Simulation summary

In experiments on ZrO2 (monoclinic, P21/c), the smallest direct gap is 5.3 eV (electron energy loss spectroscopy). ZrO2 (Pca21) was studied in DFT-LDA, where its calculated smallest direct gap equals 3.875 eV.
Ge3Si3N8 (Pm) was studied in rev-vdW-DF2, where its hole mass (harmonic mean over directions) equals 1.248 m_e.
hexagonal LiMg (#187) was studied in DFT (PBEsol), where its volume equals 21.1 Å³/atom.
Experimentally, unstrained TiS2 (P-3m1) has a = 3.407, c = 5.689 Å and a density of 3.22 g/cm³ (approximate). trigonal TiS2 (titanium disulfide) (#164) (-2.4% equibiaxial strain in (0001)) was studied in PBE+D3(BJ), where its lattice constant a equals 3.275 Å, its lattice constant c equals 5.566 Å, its density equals 3.596 g/cm³, its mean distance to the nearest neighbour equals 2.391 Å, its shortest distance from S to its first shell of neighbours equals 2.391 Å and its longest distance from S to its first shell of neighbours equals 2.391 Å.
MgHg2PAs (P3m1) was studied in DFT (PBEsol), where its density equals 8.244 g/cm³, its mean distance to the nearest neighbour equals 2.700 Å, its lattice constant a equals 4.217 Å, its lattice constant c equals 6.950 Å and its mean distance from the Hg site to its 7 nearest neighbours equals 2.882 Å.
Within SevenNet-0 (machine-learned potential), CoPd (R-3m) (at 4.5 GPa) is found to have a volume of 13.1 Å³/atom.
tetragonal CaZnO2 (#115) (-0.75% equibiaxial strain in (001)) was studied in PBE0@PBE, where its calculated band gap equals 3.76 eV.
orthorhombic SnF2Br2 (#65) was studied in PBE+D3(BJ), where its calculated band gap equals 1.21 eV.
Within DFT (PBE), InGaAsSb (P3m1) (remark: doubtful) is found to have a shear modulus (Hill average) of 24.80 GPa, a Young's modulus (Hill average) of 63.13 GPa, an elastic constant C11 of 81.48 GPa, an elastic constant C12 of 35.38 GPa, an elastic constant C13 of 20.78 GPa and an elastic constant C33 of 100.1 GPa.
zircon-type ScPO4 (I41/amd) was studied in DFT (PBEsol), where its calculated smallest direct gap equals 4.951 eV.
Within DFT (PBE), orthorhombic PbCaTi2O6 (#63) (remark: doubtful) is found to have an electron effective mass of 0.76 m_e.
Within WC, orthorhombic TiSiO4 (titanium orthosilicate) (#65) is found to have a lowest optical phonon at the zone centre (negative if imaginary) of 105.1 cm⁻¹.
tetragonal InAgO (#93) was studied in MACE-MPA-0 (machine-learned potential), where its lowest optical phonon at the zone centre (negative if imaginary) equals -80.17 cm⁻¹.
tetragonal MnCoNi6 (#123) (+1.6% equibiaxial strain in (001)) was studied in DFT-LDA, where its magnetic moment equals 1.07 μB/atom.
Within DFT (PBE), tetragonal Mg2LiNi3In2 (#115) is found to have a volume of 15.3 Å³/atom.
beta-tin (-1% equibiaxial strain in (001)) was studied in PET-MAD-S 1.6 (machine-learned potential), where its lowest optical phonon at the zone centre (negative if imaginary) equals 39.59 cm⁻¹.
AgCuBr2 (P3m1) (+1.5% biaxial strain in the (0001) plane, other dimensions held) was studied in GFN1-xTB (tight binding), where its calculated band gap equals 2.13 eV.
Within vdW-DF, HfSnS4 (P-4m2) is found to have a calculated band gap of 0.00 eV.
Within DFT (PBE), orthorhombic InGaAsBi (#25) (-1.2% equibiaxial strain in (100)) is found to have a longest distance from As to its first shell of neighbours of 2.689 Å and a strain normal to the (100) plane of 0.971 %.
trigonal Ta3W3C2N (#143) was studied in MS2 (remark: doubtful: it includes the strain energy of another functional's geometry), where its formation energy equals -0.37 eV/atom.
Within DFT (PBEsol), monoclinic MgCuZn2O4 (#6) is found to have a density of states within about 0.2 eV of the Fermi level of 0.437 states/eV per atom, a spin polarisation near the Fermi level of -70.42 % and a largest spin moment on one atom of 0.560 μB.
Within PBE+U, NaNiTeO4 (Imma) is found to have a formation energy of -1.49 eV/atom.
Within PET-OMat-S (machine-learned potential), orthorhombic GaAlNSb (#25) is found to have a formation energy of -0.16 eV/atom.
orthorhombic GeSSe (#74) was studied in DFT (PBEsol), where its density of states within about 0.4 eV of the Fermi level equals 0.257 states/eV per atom.